Simulation summary

Within PBEsol, wurtzite AlP (P63mc) (-0.75% biaxial strain in the (0001) plane) is found to have a volume of 20.2 Å³ per atom. Sr₂CaSe₃ (Cmcm) was studied in r2SCAN, where its volume equals 29.6 Å³ per atom. Within r2SCAN, RhIn₃ (Cmcm) is found to have a volume of 20.8 Å³ per atom. As measured, Li2NbF6 (P-31m) has a volume of 10.95 Å³/atom (diffraction). Li₂NbF₆ (P3̄1m) was studied in r2SCAN+D3(BJ), where its volume equals 10.5 Å³ per atom. Within MACE-MPA-0 (machine-learned potential), Cu₂CdSnS₄ (C2) is found to have a volume of 21.8 Å³ per atom. Within PBEsol, PtNi2Ge4 (R-3m) (+1.2% biaxial strain in the (0001) plane) is found to have a volume of 15.4 Å³ per atom. Within PBEsol, TiTa₂Mo (P4/mmm) is found to have a volume of 16.7 Å³ per atom. TiSeS₄ (P2/m) (-2.4% biaxial strain in the (100) plane) was studied in rev-vdW-DF2, where its volume equals 19.5 Å³ per atom. Within r2SCAN+rVV10, Ca₄Ni₄Cd (C2/m) is found to have a volume of 20.7 Å³ per atom. Within PBEsol, Pb₂MgSn₂Se₅ (R3̄m) is found to have a volume of 26.1 Å³ per atom. Within HSE06+D3, C4Br2F6Te (C2/c) is found to have a volume of 19.3 Å³ per atom. Within PET-MAD-S 1.6 (machine-learned potential), FeMn3Ni3 (R3m) (-0.8% uniaxial strain along [0001]) is found to have a volume of 10.3 Å³ per atom. In₂AlNAs₂ (P3̄m1) was studied in PET-OMAD-S (machine-learned potential), where its volume equals 17.6 Å³ per atom. In experiments on BiInO3 (Pna21), the volume is 13.99 Å³/atom (diffraction). BiInO3 (Pcca) was studied in MS1, where its volume equals 15.9 Å³ per atom. TaRuCo2 (I4/mmm) (+1.6% biaxial strain in the (001) plane) was studied in r2SCAN, where its volume equals 13.0 Å³ per atom. Measurements on VRh (P4/mmm) find a volume of 13.58 Å³/atom (diffraction). Within r2SCAN, VRh (Pmma) is found to have a volume of 13.4 Å³ per atom.